PBEsol predicts that Hg₃Zr [Pm3̄m] has a single-crystal elastic constant C44 of 50.43 GPa, a Hill-averaged Poisson ratio of 0.356, a longitudinal acoustic velocity (polycrystalline average) of 3.257 km s⁻¹, a transverse sound velocity v_t of the polycrystalline aggregate of 1.539 km s⁻¹ and a Debye temperature Θ_D from the average sound velocity of 187.3 K.
PBEsol predicts that cubic SrCl₂ has a single-crystal elastic constant C44 of 10.16 GPa, a Hill-averaged Poisson ratio of 0.326, a longitudinal acoustic velocity (polycrystalline average) of 4.267 km s⁻¹, a transverse sound velocity v_t of the polycrystalline aggregate of 2.170 km s⁻¹ and a Debye temperature Θ_D from the average sound velocity of 240.0 K. Experiment gives it a C44 of 9.72 GPa (195 K, ultrasonic pulse echo), a Poisson's ratio of 0.292, a longitudinal speed of sound of 4.284 km/s (fluorite, single crystal, 298 K, isotropic Hill average from single-crystal elastic constants, Brillouin scattering), a transverse speed of sound of 2.173 km/s (fluorite, single crystal, 298 K, isotropic Hill average from single-crystal elastic constants, Brillouin scattering) and a Debye temperature of 235.7 K (fluorite, 300 K, from elastic constants, from Hill average velocities, pulse ultrasonic elastic constants).